## intermetallic Ta2Ti3Mn [R-3m]
r2SCAN+rVV10 results
atomic volume: 15.8 Å3/atom

## intermetallic MoRh2Zn [P4/mmm]
LDA (VWN) results
DOS within ~0.2 eV of EF: 0.612 states/eV per atom
average Fermi velocity: 5.375 10⁵ m/s

## lanthanum aluminum silicide (LaAl2Si2) [P-3m1], under biaxial strain of +3% in the (0001) plane
PBEsol+SOC results
DOS within ~0.2 eV of EF: 0.382 states/eV per atom

## cesium calcium arsenide (CsCaAs) [P4/nmm]
GW (G0W0@PBEsol) results
calculated min. direct gap: 2.469 eV

## Hf2ZrTiO8 [Imm2]
DFT-HSE06 results
calculated min. direct gap: 4.328 eV

## Nb3MoCN2 [Immm]
DFT-r2SCAN results
unit-cell edge length a: 4.382 Å
lattice parameter b: 4.401 Å
lattice parameter c: 8.559 Å
ρ: 8.344 g/cm3
mean nearest-neighbour (NN) spacing: 2.142 Å

## Cu4TiTe4 [I-42m], +1.5% uniaxial strain along [110]
DFT-r2SCAN results
atomic volume: 23.9 Å3/atom

## tantalum tungsten boride (TaW2B6) [R-3m], uniaxial strain ε = -1% along [11-20]
DFT-r2SCAN results
remark: without LO-TO splitting
highest optical phonon frequency at Γ: 917 cm-1

## tin(IV) oxide [C2/m]
DFT-r2SCAN results
remark: without LO-TO splitting
highest optical phonon frequency at Γ: 893 cm-1
observed: SnO2 (rutile, P42/mnm): highest zone-centre phonon 777 cm⁻¹ (single crystal, B2g mode)

## scheelite-type barium molybdate(VI) [I4_1/a]
DFT-PBEsol results
Voigt–Reuss–Hill shear modulus: 25.12 GPa
Hill-averaged Young's modulus: 66.58 GPa
single-crystal elastic constant C11: 97.52 GPa
single-crystal elastic constant C12: 57.70 GPa
single-crystal elastic constant C13: 45.45 GPa
single-crystal elastic constant C33: 84.12 GPa

## Ag2CdSnTe3Se [Cm]
LMBJ results
hole effective mass (harmonic mean over directions): 0.241 m_e

## BaPbCdO2Cl2 [Cm]
SevenNet-l3i5 (machine-learned potential) results
B0: 30 GPa

## open-framework Si (Si24) [Cmcm], +1.6% uniaxial strain along [010]
spline MEAM (force field) results
remark: without LO-TO splitting
highest optical phonon frequency at Γ: 567 cm-1
observed: unstrained Si (diamond cubic, Fd-3m): highest zone-centre phonon 520 cm⁻¹ (single crystal, micro-Raman)

## KCdI2Br [P4/mmm]
SCAN+rVV10 results
formation energy: -1.27 eV/atom

## Na2AsPS4 [P1], +2% uniaxial strain along [001]
r2SCAN+D3(BJ) results
atomic volume: 22.5 Å3/atom

## intermetallic PdPtSn2 [Pmn2_1]
DFT-r2SCAN results
ρ: 11.45 g/cm3
mean nearest-neighbour (NN) spacing: 2.663 Å
unit-cell edge length a: 3.962 Å
lattice parameter b: 6.107 Å
lattice parameter c: 6.462 Å
mean interatomic distance between palladium and its 10 nearest neighbouring atoms: 2.912 Å

## lonsdaleite (carbon) [P6_3/mmc]
PET-OMAD-S (machine-learned potential) results
atomic volume: 5.6 Å3/atom
observed: volume 5.56 Å³/atom (diffraction)

## CdSnAsSb [R3m]
BEEF-vdW results
atomic volume: 33.6 Å3/atom

## intermetallic NiCu4Sn [F-43m], in the AuCu4Sn lattice
DFT-HSE06 results
DOS within ~0.2 eV of EF: 0.483 states/eV per atom

## L10 CoPt [P4/mmm], +1.2% uniaxial strain along [110]
BLYP results
DOS within ~0.2 eV of EF: 1.120 states/eV per atom
average Fermi velocity: 3.841 10⁵ m/s
spin polarisation of the electronic states near the Fermi level: -65.69 %
largest local magnetic moment (spin contribution): 1.948 μB
observed: CoPt (P4/mmm): ordered moment 1.7 μB (for Co, on a powder)

## bismuth tantalum niobium oxide (Bi2TaNbO8) [P2]
DFT-r2SCAN results
atomic volume: 13.3 Å3/atom

## intermetallic LuZr4 [I4/m]
DFT-PBEsol results
intrinsic resistivity at 300 K: 56.7 μΩ cm

## BNbO4 [I4_1/amd]
TASK results
calculated band-gap energy: 3.52 eV

## MgCd3Se2Te2 [Cmm2]
DFT-r2SCAN results
atomic volume: 31.4 Å3/atom

## Ga3AlNAs3 [Amm2]
DFT-HSE06 results
formation energy: -0.26 eV/atom

## magnesium pyrovanadate [C2/m]
r2SCAN+D3(BJ) results
remark: doubtful
CBM effective mass: 2.33 m_e

## GaAlB2N4 [Amm2]
HSEsol results
calculated band-gap energy: 4.30 eV

## Cd2Ag3 [Immm]
DFT-r2SCAN results
minimum optical phonon frequency ω_min at the Γ point (imaginary modes negative): 52.15 cm-1

## Sn2PtS4Se2 [C2/m]
r2SCAN+D3(BJ) results
minimum optical phonon frequency ω_min at the Γ point (imaginary modes negative): 56.82 cm-1

## caesium hexafluoroosmate(V) [R-3m], +3.6% shear deformation between [1-100] and [11-20]
DFT-PBEsol results
minimum optical phonon frequency ω_min at the Γ point (imaginary modes negative): -28.69 cm-1

## Te2O2I7Br [P1]
BEEF-vdW results
CBM effective mass: 0.83 m_e

## intermetallic BaCa4Mg [P4/mmm]
HSE03 results
atomic volume: 43.4 Å3/atom